Within r2SCAN+U, Sr3MnNb2O9 (P321, #150) is found to have a min(donor d weight at VB edge, acceptor d weight at CB edge) of 56 %.

LaB3O6 (C2) was studied in HSE06 hybrid DFT, where its calculated VBM–CBM gap equals 6.50 eV.

Within r2SCAN+U, GdFeF6 (R-3, #148) is found to have a volume increase of the Li-filled structure relative to the unfilled host of -3.4 %, a mean lithium intercalation potential of 3.12 V, a mean binding energy of lithium in the interstices of 3.12 eV per atom, a moles of Li atoms taken up per mole of host formula units of 1 and an energy of the Li-filled structure relative to competing phases of 100 meV/atom.

Within r2SCAN+U, Rb2Co2O5 (R-3m) is found to have a D_calc of 3.06 g/cc.

Measurements on SnSe (Pnma) find a band gap of 0.88 eV (polycrystal, 95% dense, UV-Vis-NIR reflectance). Within DD-RSH-CAM with spin-orbit coupling, orthorhombic tin(II) selenide (Pnma, #62) is found to have a calculated VBM–CBM gap of 0.94 eV.

NaLu2AuO4 (R-3m) was studied in r2SCAN meta-GGA, where its optical dielectric constant calculated with r2SCAN equals 4.47.

CoMnO2 (P21/c, #14) was studied in HSE06 hybrid DFT, where its ΔE_f equals -1.68 eV per atom.

Na2C2 (disodium acetylide) (I41/amd, #141) was studied in DD-r2SCANH, where its calculated VBM–CBM gap equals 6.85 eV.

Within r2SCAN+rVV10, Ca2Mn3O8 (C2/m, #12) is found to have a ΔE_f of -2.58 eV per atom.

Lu2Hf2O7 (lutetium hafnate) (C2/m, #12) was studied in r2SCAN meta-GGA, where its ΔE_f equals -3.78 eV per atom.

Within DFT (PBE), Ag2Ba9Se8 (R-3m, #166) (spin-unpolarized) is found to have a D_calc of 5.05 g/cc, an energy of cohesion of 4.05 eV per atom and a density of states at the Fermi energy of 0.09 per eV per atom.

Within r2SCAN meta-GGA, TiVS2 (P-3m1, #164) (spin-unpolarized) is found to have a calculated VBM–CBM gap of 0.00 eV.